{"compound": "Al2 Pt3 Sc1", "space_group": "P4/mmm, #123", "system": "on the lattice of ScIr3Al2", "method": "rSCAN", "density of states within about 0.2 eV of the Fermi energy [states/eV per atom]": 0.373}
{"compound": "S3 Te4 Zn7", "space_group": "Imm2, #44", "method": "BLYP", "computed E_g^dir [eV]": 0.759}
{"compound": "ordered Sn₀.₃₇₅Ge₀.₆₂₅", "space_group": "P-4m2, #115", "system": "+1.5% biaxial strain in the (110) plane", "method": "r2SCAN", "remark": "without LO-TO splitting", "highest Γ-point phonon frequency [1/cm]": 253}
{"compound": "Al2 C1 N1 Ta4", "space_group": "P-3m1, #164", "method": "r2SCAN", "computed band gap [eV]": 0.00}
{"compound": "Hf1 O8 Ti1 Zr2", "space_group": "P-42m, #111", "system": "+1% biaxial strain in the (100) plane", "method": "PBEsol", "static relative permittivity": 31.8}
{"compound": "Au3 Bi2 H3 La3 Sb1", "space_group": "R3, #146", "method": "PBEsol", "lowest optical phonon frequency at Γ (imaginary shown as negative) [1/cm]": 40.47}
{"compound": "Ag10 Au1 Pt1", "space_group": "Fmmm, #69", "system": "-1.5% biaxial strain in the (100) plane", "method": "HSEsol", "density of states within about 0.4 eV of the Fermi energy [states/eV per atom]": 0.222, "energy difference ΔE with respect to the unstrained lattice [meV per atom]": 3.948, "mean in-plane stress (negative in compression) [GPa]": -2.537}
{"compound": "As3 Cs1 Mg4", "space_group": "P4/mmm, #123", "method": "PBEsol", "remark": "doubtful", "static relative permittivity": 14.1}
{"compound": "Al1 O6 Sc1 Y2", "space_group": "C2/m, #12", "method": "r²SCAN+D3(BJ)-ATM", "harmonic average of the effective mass of holes over crystal directions [m_0]": 1.076}
{"compound": "Al2 Co1", "space_group": "Fm-3m, #225", "method": "LDA", "lowest optical phonon frequency at Γ (imaginary shown as negative) [1/cm]": 288.3}
{"compound": "In2 Li2 S3 Se1", "space_group": "C2, #5", "method": "HSE06+BSE", "BSE refractive index at 589 nm": 2.582}
{"compound": "Si2 Sr1", "space_group": "Pnma, #62", "method": "PBEsol", "volume per atom [Å^3/atom]": 24.5, "observed": "Si2 Sr1 (P4332): volume = 23.26 Å³/atom (diffraction)"}
{"compound": "CClN", "space_group": "Pmmn", "system": "at 1.5 GPa", "method": "rVV10", "lowest optical phonon frequency at Γ (imaginary shown as negative) [1/cm]": 91.36}
{"compound": "ordered Na₀.₇₅Li₁.₂₅S", "space_group": "Pm, #6", "method": "HSE06", "mass per unit volume [g/cc]": 1.797, "mean nearest-neighbour distance [Å]": 2.486, "cell parameter a [Å]": 6.581, "length of lattice vector b [Å]": 4.031, "c lattice constant [Å]": 8.081, "angle between the a and c axes of the conventional cell [deg]": 91.06}
{"compound": "Al1 As4 In4 P1", "space_group": "Imm2, #44", "system": "+3% uniaxial strain along [100]", "method": "PBEsol", "lowest optical phonon frequency at Γ (imaginary shown as negative) [1/cm]": 44.74}
{"compound": "O2 Pb3 Y6", "space_group": "I4/mmm, #139", "method": "MACE-MPA-0 (machine-learned potential)", "enthalpy of formation [eV per atom]": -1.45}